{"compound": "Ta3WRe2C", "space_group": "Fd-3m", "method": "r²SCAN", "heat of formation [eV per atom]": -0.34}
{"compound": "YNbN2", "space_group": "R-3m", "method": "r²SCAN", "heat of formation [eV per atom]": -1.56}
{"compound": "PbAl2O5", "space_group": "Cmcm", "method": "HSE", "heat of formation [eV per atom]": -2.14}
{"compound": "Sc4Ge2O4Te", "space_group": "C2/c", "system": "no spin", "method": "r²SCAN", "heat of formation [eV per atom]": -2.61}
{"compound": "SmOBr", "space_group": "P4/nmm", "method": "r2SCAN+rVV10", "heat of formation [eV per atom]": -3.25, "measured": "formation enthalpy -941.3 kJ/mol, or -3.252 eV per atom (with estimated heat capacities, at 298 K, by Knudsen effusion)"}
{"compound": "AcCdPO", "space_group": "P4/nmm", "method": "r²SCAN", "heat of formation [eV per atom]": -1.99}
{"compound": "Si4As2O11", "space_group": "P1", "method": "r²SCAN", "heat of formation [eV per atom]": -2.47}
{"compound": "CdI2-type SiS2", "method": "HSE06+D3", "heat of formation [eV per atom]": -0.71, "measured": "SiS2 (Ibam): formation enthalpy -250 kJ/mol (298 K, thermochemical tables)"}
{"compound": "HoNbO3", "space_group": "P21", "method": "r2SCAN+U", "heat of formation [eV per atom]": -3.45}
{"compound": "Na2W2O7", "space_group": "C2", "method": "r2SCANh", "heat of formation [eV per atom]": -2.28, "measured": "Na2W2O7 (Cmce): formation enthalpy -574.8 kcal/mol (298 K)"}
{"compound": "CrMnSi4", "space_group": "P6222", "method": "r²SCAN", "heat of formation [eV per atom]": -0.18}
{"compound": "Mg2CdTe3", "space_group": "Imm2", "method": "r2SCAN+rVV10", "heat of formation [eV per atom]": -0.86}
{"compound": "YSc6Se8", "space_group": "Immm", "method": "r²SCAN", "heat of formation [eV per atom]": -1.93}
{"compound": "Cu3Co4AuO8", "space_group": "P-6m2", "method": "r2SCAN+U", "heat of formation [eV per atom]": -1.01}
{"compound": "Sc2Sn3TeO12", "space_group": "Cmm2", "method": "r²SCAN", "heat of formation [eV per atom]": -2.24}
{"compound": "murdochite-type Ni6MnO8", "space_group": "Fm-3m", "method": "r2SCAN+U+rVV10", "heat of formation [eV per atom]": -1.36}
{"compound": "CaY4Ni2Bi", "space_group": "I4/mcm", "method": "r²SCAN", "heat of formation [eV per atom]": -0.45}
{"compound": "Ru2ZnIn4Sn", "space_group": "P42/m", "method": "HSE", "heat of formation [eV per atom]": -0.27}
{"compound": "SiTe", "space_group": "Cmc21", "method": "r2SCAN+D4", "heat of formation [eV per atom]": -0.03}
{"compound": "Hg2SnP2Se", "space_group": "I-4m2", "method": "r²SCAN", "heat of formation [eV per atom]": -0.08}
{"compound": "ScGaAs2", "space_group": "Cmc21", "method": "r²SCAN", "heat of formation [eV per atom]": -0.77}
{"compound": "KPrMgCdS4", "space_group": "P3m1", "method": "r²SCAN", "heat of formation [eV per atom]": -1.63}
{"compound": "La3BiSe3", "space_group": "Pm-3m", "method": "r2SCAN+rVV10", "heat of formation [eV per atom]": -1.78}
{"compound": "Sb2O(SO4)2", "space_group": "C2", "method": "GGA-PBEsol", "heat of formation [eV per atom]": -1.38}